DFT results

## ferroelectric lithium metaniobate (#161), -1% biaxial strain in the (11-20) plane
PBEsol results
remark: without LO-TO splitting
highest Γ-point phonon frequency: 881 1/cm
measured: unstrained LiNbO3 (R-3): highest zone-centre phonon = 738 cm⁻¹ (powder, Raman scattering)

## MnFe₃Ni₂Ge₂ (#69)
PBEsol results
remark: without LO-TO splitting
highest Γ-point phonon frequency: 305 1/cm

## Ga₄Sn (#12)
BLYP results
density of electronic states g(E) within roughly 0.2 eV on either side of the Fermi level: 0.413 states/eV per atom

## ScN (P42/mnm)
HISS results
average volume per atom: 14.7 Å³ per atom
measured: ScN (Fm-3m): volume = 10.94 Å³/atom (diffraction)

## Li₂RbPSe₂S₂ (#42)
BLYP results
mean high-frequency relative permittivity: 4.295
n_∞ (orientational average): 2.072

## HfTi3N4 (Pmm2)
r²SCAN results
λ_ep: 0.481
electronic mean free path at T = 300 K: 5.889 nm

## cubic BAs (F-43m), +2% uniaxial strain along [001]
r²SCAN results
lowest zone-center optical phonon frequency (negative if imaginary): 688.2 1/cm
mean κ_lat (T = 300 K): 1336 W m⁻¹ K⁻¹
κ_ph(300 K) perpendicular to the c axis: 1329 W m⁻¹ K⁻¹
κ_ph ∥ c at 300 K: 1349 W m⁻¹ K⁻¹
isotopically pure lattice thermal conductivity κ_pure at 300 K, averaged over x, y and z: 1562 W m⁻¹ K⁻¹
measured: unstrained BAs (F-43m): thermal conductivity = 1160 W/(m K) (295 K, time-domain thermoreflectance); unstrained BAs (cubic, F-43m): thermal conductivity = 1300 W/(m K); unstrained BAs (zincblende, F-43m): thermal conductivity = 1160 W/(m K) (single crystal, 298 K, natural boron, highest of many spots, time-domain thermoreflectance)

## Ni2CuAl3 (P-3m1)
LDA results
density of electronic states g(E) within roughly 0.2 eV on either side of the Fermi level: 0.253 states/eV per atom

## Al₃Zn₅P₄ (#8)
PBEsol results
average volume per atom: 15.9 Å³ per atom

## TiV₅W₂ (#139)
HSE06 results
theoretical E_gap: 0.00 eV

## CuNb2S5O (P1), +1.5% uniaxial strain along [010]
PET-OMAD-S (machine-learned potential) results
remark: without LO-TO splitting
highest Γ-point phonon frequency: 633 1/cm

## CdZn₃Se₂STe (#8)
r²SCAN results
ρ_calc: 5.255 g/cc
average distance from each atom to its closest neighbor: 2.456 Å
length of lattice vector a: 8.235 Å
unit-cell parameter b: 8.238 Å
lattice constant c: 5.834 Å
lattice angle β of the conventional cell: 90.49 deg

## thallous hexafluorophosphate (#166)
LDA results
theoretical E_gap: 5.62 eV

## InGaO₃ (#155)
HSE06 results
theoretical E_gap: 3.37 eV
measured: InGaO3 (β-Ga2O3 type, C2/m): band gap = 3.3 eV (approximate)

## NbMo (#12)
r²SCAN results
average distance from the Nb site to its 14 nearest neighbors: 2.976 Å

## Ir₂B₃ (#194)
r²SCAN results
ρ_calc: 13.63 g/cc
average distance from each atom to its closest neighbor: 2.125 Å
length of lattice vector a: 3.112 Å
lattice constant c: 12.11 Å
average distance from the Ir site to its 7 nearest neighbors: 2.198 Å